DFT results

SiPdGe (space group No. 129) / PW91 / volume 17.1 A^3/atom
wurtzite indium nitride, +1.5% uniaxial strain along [0001] / GGA-PBE / volume 16.2 A^3/atom [observed: unstrained InN (P63mc): volume 15.39 Å³/atom (diffraction)]
SiGe7 (space group P-43m), -0.5% biaxial strain in the (001) plane / Tersoff (force field) / volume 22.1 A^3/atom
nickel (space group No. 225) / GGA-PBE / volume 10.9 A^3/atom [observed: volume 10.94 Å³/atom (diffraction)]
VAu4 (space group No. 87), -2.4% biaxial strain in the (110) plane / LDA / volume 15.8 A^3/atom
SiGe (space group P3m1), +2.4% uniaxial strain along [11-20] / GGA-PBEsol / volume 21.7 A^3/atom
purple plague (AuAl2) / GGA-PBEsol / volume 18.1 A^3/atom [observed: volume 18.00 Å³/atom (diffraction)]
HfTi3N2 (space group Amm2), -0.5% biaxial strain in the (010) plane / PET-OMAD-S (machine-learned potential) / volume 12.7 A^3/atom
cubic CsCdCl3 (space group Pm-3m) / RPBE / volume 32.5 A^3/atom [observed: volume 28.12 Å³/atom (diffraction)]
Cd4SSe2Te (space group No. 25) / PW91 / volume 30.6 A^3/atom
In3Ga2AlN6 (space group No. 156), -3% uniaxial strain along [11-20] / PET-OMat-S (machine-learned potential) / volume 13.5 A^3/atom
Rb4MnCu3F12 (space group Amm2) / PBE+U / volume 14.7 A^3/atom
TaNbN2 (space group No. 12), at 1.5 GPa / GGA-PBE / volume 10.8 A^3/atom
SnSiO4 (space group No. 4), -0.5% biaxial strain in the (010) plane / GGA-PBEsol / volume 14.6 A^3/atom
Sm11Fe4In9 (space group No. 65) / GGA-PBE / volume 25.4 A^3/atom
gallium antimonide (space group No. 119), -0.75% uniaxial strain along [110] / PET-MAD-S 1.6 (machine-learned potential) / volume 23.4 A^3/atom